## Li5Mg2Ag5 [C2/m]
r2SCAN results
formation energy: -0.2 eV/atom

## β-germanium nitride [P6_3/m]
r2SCAN results
formation energy: -0.1 eV/atom
lab value: Ge3N4 (phase not stated): formation enthalpy -65.3 kJ/mol (298 K)

## Sr4In3Ge [Pmm2]
r2SCAN results
formation energy: -0.6 eV/atom

## δ′-Ti2N [I41/amd]
r2SCAN results
formation energy: -1.4 eV/atom
lab value: Ti2N (P42/mnm): formation enthalpy -397.4 kJ/mol (handbook value quoted as experimental)

## TiVN2 [R-3m]
PBEsol results
formation energy: -1.5 eV/atom

## ordered Mg0.5Zn0.5Se [Pmn2_1]
HSE06 results
formation energy: -1.1 eV/atom

## SrBi3 [Pm-3m]
r2SCAN results
formation energy: -0.5 eV/atom

## K2NaGaAs2 [Ibam]
r2SCANh results
formation energy: -0.7 eV/atom